Calculated properties

Q: What does r²SCAN give for Ti2PdAu [Fm-3m]?
A: The volume per atom is 16.4 Å3/atom.

Q: What does M06-2X give for HfO2 [P42/nmc] (+3.6% shear strain between [001] and [110])?
A: The calculated lowest direct band-gap energy E_dir is 9.401 eV.
Measurements on unstrained HfO2 (phase not stated) find a smallest direct gap of 5.9 eV.

Q: What does r²SCAN give for rhombohedral lanthanum iron oxide [R-3c, #167]?
A: The spin polarisation near the Fermi level is -17.61 % and the largest local magnetic moment (spin contribution) is 4.044 μ_B.
Experiment gives LaFeO3 (Pnma) an ordered moment of 4.6 μB (for Fe).

Task: estimate the HSE result for MgCuO2 [Cmme].
Answer: volume per atom 9.5 Å3/atom

Task: estimate the MACE-MPA-0 (machine-learned potential) result for Al5NP3As [R3m, #160].
Answer: bulk elastic modulus 97 GPa

Task: estimate the r²SCAN result for Mn2B [I4/mcm].
Answer: volume per atom 8.6 Å3/atom
As measured, Mn2B (I4/mcm) has a volume of 9.29 Å³/atom (diffraction).

Task: estimate the HSEsol result for Au2Ge2BiSb [Pm, #6] (remark: doubtful: it relaxed to a cell whose proportions differ from the given one's by over 8%; without LO-TO splitting).
Answer: top zone-centre optical mode 162 cm⁻¹

Q: What does HISS give for WRu3 [P63/mmc, #194]?
A: The calculated band gap is 0.00 eV.